{"formula": "CdHgSSe", "sg": "R3m", "xc": "PET-OMat-S (machine-learned potential)", "volume [Å³ per atom]": 28}
{"formula": "WMo₂Ge₆", "sg": "C222", "case": "neutral Mo antisite on the Ge site (MoGe) (next to 5 Ge, 2 Mo and 3 W), supercell size: 36 atoms", "xc": "DFT-PBE", "net spin moment of the cell [μB]": 0.008, "largest spin moment on one atom [μB]": 0.003}
{"formula": "Zn₄ZrP₂As₂", "sg": "P4/mmm", "xc": "DFT (LDA)", "bulk modulus [GPa]": 91}
{"formula": "alpha-SnSe", "case": "free-standing 2D crystal, 2 layers thick", "xc": "HSE06@PBE", "calculated band gap [eV]": 1.3, "experiment": "SnSe (alpha phase monolayer, staggered black-phosphorus type, Pnma): band gap = 2.12 eV (monolayer, film, 4.2 K, scanning tunneling spectroscopy)"}
{"formula": "ordered AlSe₀.₅S₀.₅", "sg": "R3m", "case": "free-standing 2D crystal, 3 layers thick", "xc": "r2SCAN+D4", "ionization energy [eV]": 5.9}
{"formula": "SnMgO₂ (010) surface", "sg": "P2₁/m", "case": "3.5-Å-thick slab", "xc": "PBE+D3(BJ)", "remark": "doubtful: it includes the strain energy of another functional's geometry", "surface energy [J/m²]": 1.0}
{"formula": "LaAsTe", "sg": "Pnma", "case": "(010) surface, 6.2 Å film", "xc": "PBEsol+D3", "ionization energy [eV]": 3.9}
{"formula": "fluorite-type CoSi2", "sg": "Fm-3m", "xc": "SevenNet-0 (machine-learned potential)", "volume [Å³ per atom]": 13, "experiment": "volume = 12.87 Å³/atom (diffraction)"}
{"formula": "Ta₂NbN₃", "sg": "R32", "case": "substitutional vanadium on the Ta site, sublattice concentration 1/8", "xc": "DFT (LDA)", "substitution energy [eV]": 0.3}
{"formula": "Na3AlP2", "sg": "Ibam", "case": "Te substituting for P, 6.25% Te", "xc": "DFT-r2SCAN", "remark": "doubtful: the moment doesn't fit the electron count, so bands are partly filled on this k-mesh", "calculated widest gap near the Fermi level [eV]": 1.768, "calculated gap between filled and empty levels [eV]": 0.000}
{"formula": "CdSe", "case": "(110)-oriented slab, thickness of about 9 Å, with substitution of the outermost Se by Te", "xc": "DFT (LDA)", "electron affinity [eV]": 4.4}
{"formula": "NbTaTi₂Si₄", "sg": "Pmmm", "case": "neutral Ti vacancy defect (VTi) (next to 8 Si and 4 Ta), supercell size: 32 atoms", "xc": "DFT-r2SCAN", "density of states within about 0.4 eV of the Fermi level [states/eV per atom]": 0.454}